Computed values

formula; space group; case; experiment; functional; remark; V/N [Å3/atom]
Mn3GaN; P4/mmm; -3% biaxial strain in the (001) plane; unstrained Mn3GaN (Pm-3m): volume = 11.85 Å³/atom (diffraction); PBEsol; not the ground state; 10.0
W2MoSi4Ge2; C2; -; -; PET-OMAD-S (machine-learned potential); -; 13.8
GaAl2P3; P3m1; -; -; GFN1-xTB (tight binding); -; 21.8
Pb2Zn2S3Se; P3m1; -; -; MACE-MPA-0 (machine-learned potential); -; 28.0
Ti4PtNi3Si4; Pm; +2.4% biaxial strain in the (001) plane; -; r2SCAN; -; 13.8
β-silicon nitride; -; P63 starting geometry; volume = 10.40 Å³/atom (295 K, diffraction); vdW-DF-cx; -; 10.6
HfZr3Au6In6; I-42m; -; -; PBE; -; 20.5
GeSi7; Cm; -; -; PBEsol; -; 20.3
Pd2InGe; Pmn21; -; -; PET-OMAD-S (machine-learned potential); -; 17.1
AlGaN2; P4/mmm; -; -; PBE+D3(BJ); -; 8.9
Ga3InO6; Cm; -; -; PBEsol; doubtful; 10.9
tin disulfide; Fd-3m; -; -; PET-OMat-S (machine-learned potential); -; 24.2
L12 MnPd3; Pm-3m; -; MnPd3 (I4/mmm): volume = 14.83 Å³/atom (diffraction); PBEsol; -; 14.4
Li2InMg; Fm-3m; at 2 GPa; -; PBEsol; -; 17.2
BaSrRu2O6; Fm-3m; -; -; PBEsol; -; 12.3
ScInN2; P4/mmm; -; -; PBEsol; -; 11.9